First-principles data

DFT-PBE run on sodium ferrate(VI) (Cmcm, orthorhombic), antiferromagnetic order between adjacent (001) planes finished: lattice constant a = 5.896 Å, unit-cell parameter b = 9.349 Å, length of lattice vector c = 7.218 Å, mass density = 2.768 g/cc, mean NN distance = 1.864 Å [observed: Na2FeO4 (Cmcm): a = 5.675, b = 9.349, c = 7.16 Å (powder, diffraction cell quoted from ICSD 50478, on the paper's own axes)]
DFT-PBE run on Ta3Mo3ZnGe (R3), +0.8% uniaxial strain along [0001] finished: lattice constant a = 7.144 Å, length of lattice vector c = 8.828 Å, mass density = 12.37 g/cc, mean NN distance = 2.588 Å, d_min(Mo–first shell) = 2.513 Å, distance from Mo to its farthest first-shell neighbor = 3.116 Å
DFT-r2SCAN run on Zr2Ti3N5 (C2/m) finished: lattice constant a = 10.32 Å, unit-cell parameter b = 3.108 Å, length of lattice vector c = 7.613 Å, mass density = 6.183 g/cc, mean NN distance = 2.126 Å, lattice parameter β (conventional cell) = 119.4 °
DFT-PBEsol run on zinc chromite (I41/amd, tetragonal), (001) biaxial strain, ε = +0.75% finished: lattice constant a = 5.939 Å, length of lattice vector c = 8.077 Å, mass density = 5.441 g/cc, mean NN distance = 1.967 Å, d_min(Cr–first shell) = 1.982 Å, distance from Cr to its farthest first-shell neighbor = 1.985 Å [observed: unstrained ZnCr2O4 (Fd-3m): density 5.29 g/cm³ (298 K); unstrained ZnCr2O4 (I41/amd): a = 5.888, c = 8.309 Å (5.4 K, synchrotron X-ray powder diffraction)]
DFT-PBEsol run on Hf2SnO6 (P-3m1, trigonal), at 2.5 gigapascals finished: lattice constant a = 3.519 Å, length of lattice vector c = 8.895 Å, mass density = 9.952 g/cc, mean NN distance = 2.166 Å, d_min(Sn–first shell) = 2.173 Å, distance from Sn to its farthest first-shell neighbor = 2.248 Å
DFT-PBE run on YScAlN3 (P3m1) finished: lattice constant a = 3.209 Å, length of lattice vector c = 7.772 Å, mass density = 4.859 g/cc, mean NN distance = 2.230 Å
DFT-PBEsol run on Hf5GaSn3 (P63/mcm, hexagonal), uniaxial strain ε = -1% along [1-100] finished: lattice constant a = 8.481 Å, length of lattice vector c = 5.765 Å, mass density = 12.11 g/cc, mean NN distance = 2.810 Å, d_min(Sn–first shell) = 2.912 Å, distance from Sn to its farthest first-shell neighbor = 3.625 Å [observed: unstrained Hf5GaSn3 (P63/mcm): a = 8.556, c = 5.786 Å (single crystal, single-crystal X-ray diffraction)]
DFT-PBEsol run on K2AgSbCl6 (Fm-3m), at 4 GPa finished: lattice constant a = 10.13 Å, mass density = 3.327 g/cc, mean NN distance = 2.727 Å, d_min(K–first shell) = 3.581 Å, distance from K to its farthest first-shell neighbor = 3.581 Å, dilatation ΔV/V = -9.331 %
DFT-PBEsol run on Pb2ZrSnO6 (Pmm2, orthorhombic) finished: lattice constant a = 4.109 Å, unit-cell parameter b = 8.174 Å, length of lattice vector c = 4.193 Å, mass density = 8.494 g/cc, mean NN distance = 2.129 Å, d_min(Zr–first shell) = 1.980 Å
DFT-PBEsol run on chalcopyrite ZnGeP2 (I-42d), +1.5% uniaxial strain along [001] finished: lattice constant a = 5.401 Å, length of lattice vector c = 10.87 Å, mass density = 4.189 g/cc, mean NN distance = 2.341 Å, d_min(Ge–first shell) = 2.338 Å, distance from Ge to its farthest first-shell neighbor = 2.338 Å [observed: unstrained ZnGeP2 (I-42d): a = 5.465 Å; unstrained ZnGeP2 (chalcopyrite, I-42d): density 4.17 g/cm³]
DFT-PBE run on CaCdZnS3 (P3m1, trigonal), (0001) biaxial strain, ε = +1% finished: lattice constant a = 4.186 Å, length of lattice vector c = 10.27 Å, mass density = 3.346 g/cc, mean NN distance = 2.492 Å, d_min(Cd–first shell) = 2.556 Å, distance from Cd to its farthest first-shell neighbor = 2.564 Å
DFT-PBEsol run on ScTaAl2 (Pmn21, orthorhombic), (001) biaxial strain, ε = -1% finished: lattice constant a = 3.731 Å, unit-cell parameter b = 7.386 Å, length of lattice vector c = 5.270 Å, mass density = 6.399 g/cc, mean NN distance = 2.624 Å, d_min(Ta–first shell) = 2.669 Å